PbZnS2 (P3m1, No. 156) by LDA -> mh* (harmonic average over directions) 0.496 m_0
hexagonal GaN, ε_biax = +4.5% in the (0001) plane by HSE06@PBE -> calculated Eg^dir 2.245 eV [experiment: unstrained GaN (wurtzite, P63mc): band gap = 3.39 eV (298 K)]
AlP, sheet by HSE06@PBE -> ionization potential 5.85 eV
La2MoN2O2 (P-6m2, No. 187), at 2.5 gigapascals by HSEsol -> maximum atom-resolved spin moment 0.892 Bohr magnetons
Hf2WVO8 (C2/m, No. 12), ε_biax = -1% in the (001) plane by MACE-MPA-0 (machine-learned potential) -> energy difference ΔE with respect to the unstrained lattice 1.816 meV per atom, mean in-plane stress σ∥ (positive = tensile) -2.364 GPa
ordered Hg0.5Cd0.5Se0.5Te0.5 (P3m1, No. 156) by r2SCAN -> lowest zone-center optical phonon frequency (negative if imaginary) 24.83 cm^-1
LuRu2Si2 (I4/mmm, No. 139) by PBEsol -> volume 15.9 A^3/atom [experiment: volume = 16.11 Å³/atom (diffraction)]
PdSe (Fm-3m, No. 225) by PBEsol -> heat of formation -0.23 eV/atom
Cd8SSe4Te3 (P3m1) by Stillinger-Weber (force field) -> volume 29.5 A^3/atom
MgZn4O5 (R3m), at 20 GPa by PBE -> me* 0.20 m_0
Zr4Al3C6 (P6_3/mmc, No. 194), +1.5% uniaxial strain parallel to [0001] by r2SCAN -> volume 12.5 A^3/atom
TiMo (Cmmm), -1% biaxial strain in the (001) plane by AM05 -> volume 15.4 A^3/atom
LiAlO2 (C2/m, No. 12), using the LiCrO2 cell parameters by PBEsol -> average nearest-neighbor distance 1.967 angstrom, avg. NN distance at the Al site (6 neighbors) 1.938 angstrom
ordered In0.5GaAl0.5O3 (Cm, No. 8) by PBEsol (remark: doubtful) -> mh* (harmonic average over directions) 5.115 m_0
BiSbO3 (R-3, No. 148) by MS2 -> mh* (harmonic average over directions) 1.290 m_0
CrB (Cmcm), -1% uniaxial strain along [010] by PBEsol -> DOS within ~0.2 eV of EF 0.667 states/eV per atom, ⟨vF⟩ 3.402 10⁵ m/s, energy difference ΔE with respect to the unstrained lattice 1.447 meV per atom, uniaxial stress (tension positive) -5.747 GPa
α-Sr2VO4 (I4/mmm, No. 139) by PBEsol -> heat of formation -2.89 eV/atom
ordered In0.75Ga0.25Te0.5Se0.5 (P3m1, No. 156), -0.8% uniaxial strain parallel to [11-20] by SevenNet-l3i5+D3(BJ) (machine-learned potential) -> energy difference ΔE with respect to the unstrained lattice 0.195 meV per atom, uniaxial stress (tension positive) -0.250 GPa
MnFe2Pd4Ni5 (Pmm2, No. 25), ε_biax = +1.2% in the (100) plane by PBEsol -> DOS within ~0.4 eV of EF 0.781 states/eV per atom, spin polarization near the Fermi level -43.60 %, maximum atom-resolved spin moment 3.682 Bohr magnetons, energy difference ΔE with respect to the unstrained lattice 2.748 meV per atom, mean in-plane stress σ∥ (positive = tensile) 2.880 GPa
Cr2Te3 (R-3, No. 148), under uniaxial strain of +3.6% in the [0001] direction, other dimensions fixed by SevenNet-l3i5 (machine-learned potential) -> energy difference ΔE with respect to the unstrained lattice 5.043 meV per atom, uniaxial stress (tension positive) 1.708 GPa
ilmenite MnCoO3 by PBE -> bulk elastic modulus 184 GPa
Ru3NiGeSi3 (Pm, No. 6) by PBEsol -> DOS within ~0.2 eV of EF 0.390 states/eV per atom
Pb2ZrTiO6 (Pmm2), +0.5% biaxial strain in the (010) plane by RPBE -> calculated Eg^dir 2.361 eV
NbSe2 (R-3m), on the lattice of NbS2 by r²SCAN+rVV10 -> DOS within ~0.2 eV of EF 0.534 states/eV per atom, ⟨vF⟩ 5.237 10⁵ m/s